Simulation summary

Calculations on SrZrO3 (Cmcm) (at 7.5 GPa) with revM11 yield a calculated minimum direct band gap of 11.02 eV.
Calculations on tetragonal Ba2TiO3F2 (P4/nmm) with PBEsol0 yield a calculated minimum direct band gap of 5.246 eV.
When unstrained SiC (4H, P63mc) is measured, the hole mass is 1 m_e (density-of-states). When unstrained SiC (cubic, F-43m) is measured, the smallest direct gap is 6.0 eV (300 K). Calculations on 4H-SiC (P63mc) (+2.4% shear strain between [1-100] and [0001]) with HSE06 yield a calculated minimum direct band gap of 4.375 eV, a directionally averaged hole effective mass (harmonic mean) of 0.609 m0, an elastic strain energy of 3.177 meV per atom and a shear stress of 4.129 GPa.
With HSE06, we obtain for trigonal CdHg7S6Se2 (P3m1) a calculated minimum direct band gap of 0.168 eV.
Experiment gives Ag2ZnSiS4 (Pc) an optical gap of 3.28 eV. With HSE06, we obtain for kesterite Ag2ZnSiS4 a calculated minimum direct band gap of 2.891 eV.
Calculations on tetragonal HgI (I4/mmm) (at 0.5 GPa) with GW (G0W0@r²SCAN) yield a calculated minimum direct band gap of 3.055 eV.
With SCAN+rVV10, we obtain for monoclinic SnPtSe4 (C2/m) a calculated minimum direct band gap of 1.207 eV.
Calculations on orthorhombic GaAl3P4 (Pmm2) (-0.75% biaxial strain in the (100) plane) with DD-RSH-CAM yield a calculated minimum direct band gap of 2.254 eV.
With WC, we obtain for monoclinic Fe2Al3Ga (C2) a calculated minimum direct band gap of 0.619 eV.
With HSE06, we obtain for monoclinic In8P3Sb5 (Cm) (Cm order with 42% unlike pairs) a calculated minimum direct band gap of 0.339 eV.
With GW (G0W0@r²SCAN), we obtain for rhombohedral Cd3ZnS4 (R-3m) a calculated minimum direct band gap of 1.105 eV and a median optical excitation energy of 5.581 eV.
With HSE06, we obtain for tetragonal CuAl2PSe2 (I-4m2) (on the lattice of CuAl2PTe2) a calculated minimum direct band gap of 1.654 eV.
Calculations on orthorhombic Ga3B2As5 (Imm2) with B1WC yield a calculated minimum direct band gap of 1.479 eV.
With evGW0@r²SCAN, we obtain for LiC2O2 (C2/m) a calculated minimum direct band gap of 5.987 eV.
Calculations on triclinic C4H4O2 (P-1) (at 4 GPa) with DSH yield a calculated minimum direct band gap of 6.996 eV.
With HSE06, we obtain for trigonal Pb3Hg3S4Te2 (P3m1) a calculated minimum direct band gap of 0.156 eV.
With MS2, we obtain for tetragonal AgAuZnSiTe4 (I-4) (remark: doubtful: the gap is so narrow that the bands may be crossed or inverted) a calculated minimum direct band gap of 0.104 eV.
With TASK, we obtain for monoclinic C4H21NO6 (P2_1/m) (at 1 GPa) a calculated minimum direct band gap of 7.448 eV.
With HSE06+D3(BJ), we obtain for C18H14O2S2 (P-1) (at 2 GPa) a calculated minimum direct band gap of 1.529 eV and a directionally averaged hole effective mass (harmonic mean) of 1.341 m0.
With HSE06, we obtain for In2Al4As5Bi (P3m1) a calculated minimum direct band gap of 0.492 eV.
With GW (G0W0@r²SCAN), we obtain for monoclinic C8H4N2 (P2_1/c) (at 4.5 GPa) a calculated minimum direct band gap of 4.840 eV.
As measured, unstrained AgAlS2 (I-42d) has a band gap of 3.13 eV (single crystal, room-temperature gap). Calculations on chalcopyrite AgAlS2 (I-42d) (+3% shear strain between [110] and [001]) with evGW0@r²SCAN yield a calculated minimum direct band gap of 3.413 eV.
Calculations on monoclinic GaBiTa2O8 (Cm) with PBEsol yield a calculated minimum direct band gap of 2.733 eV.
With HSE06, we obtain for trigonal MgZn5Te6 (P3m1) a calculated minimum direct band gap of 2.253 eV and a directionally averaged hole effective mass (harmonic mean) of 0.314 m0.
Calculations on trigonal H8TiP2F6 (P-3m1) with DD-PBE0 yield a calculated minimum direct band gap of 9.634 eV.
Experiment gives GaSe (P63mc) a band gap of 3.0 eV (film, 2 layers, 77 K, scanning tunnelling spectroscopy). Calculations on delta-GaSe (P63mc) (+4.5% shear strain between [1-100] and [11-20]) with r²SCAN+D3(BJ) yield a calculated minimum direct band gap of 1.407 eV.
With M11, we obtain for tetragonal MgIn2Se4 (I422) (at 4 GPa) a calculated minimum direct band gap of 5.464 eV and a median optical excitation energy of 10.01 eV.
Calculations on monoclinic C14H12F4I2N2 (P2_1/c) with optB88-vdW yield a calculated minimum direct band gap of 3.279 eV.
Calculations on monoclinic ZrSnSSe3 (Cm) with HSE06+D3(BJ) (remark: doubtful) yield a calculated minimum direct band gap of 0.686 eV.
Calculations on Fr3YLu2S6 (C2/m) (at 4 GPa) with HSE06 yield a calculated minimum direct band gap of 3.293 eV and a directionally averaged hole effective mass (harmonic mean) of 0.553 m0.
With HSE06, we obtain for rhombohedral Ca3TeO6 (R-3) a calculated minimum direct band gap of 5.940 eV and a directionally averaged hole effective mass (harmonic mean) of 2.287 m0.
Calculations on hexagonal Cu2AlGaO4 (P-6m2) with HSE06 yield a calculated minimum direct band gap of 3.904 eV.